Computed values

TaTi₇C₈ [No. 225] | DFT (r2SCAN) | net magnetic moment 0.00 μB/atom
manganese pyroantimonate [No. 12] | r2SCAN+U | net magnetic moment 0.00 μB/atom
Ir₂La₅ [No. 15] | DFT (r2SCAN) (remark: the magnetic order is undecided) | net magnetic moment 0.05 μB/atom
HgAu2SiS4 [I-42m] | DFT (r2SCAN) | net magnetic moment 0.00 μB/atom
AlMnHf [No. 38] | DFT (r2SCAN) | net magnetic moment 0.33 μB/atom
TiNaSe₂ [No. 166] | DFT (r2SCAN) (remark: the magnetic order is undecided) | net magnetic moment 0.00 μB/atom
Pd₂Te₃ [No. 166] | optB86b-vdW | net magnetic moment 0.00 μB/atom
Co4Zn3 [I4/mmm] | DFT (r2SCAN) | net magnetic moment 0.95 μB/atom
Gd2Co7-type Ni₇La₂ | DFT (r2SCAN) (remark: the magnetic order is undecided) | net magnetic moment 0.15 μB/atom; vs measured: Ni7La2 (P63/mmc): saturation moment per atom = 0.06778 μB (polycrystal, in a saturating field, 5 K, magnetisation to 9 T)
KSbS2 [C2/c] | DFT (r2SCAN) | net magnetic moment 0.00 μB/atom
Au₂Mn [No. 139] | DFT (r2SCAN) (remark: the magnetic order is undecided) | net magnetic moment 1.40 μB/atom; vs measured: saturation moment per atom = 1.16 μB (in a saturating field, field-induced ferromagnetic state, above 20 kOe)
β-lithium nitridoborate | DFT (r2SCAN) | net magnetic moment 0.00 μB/atom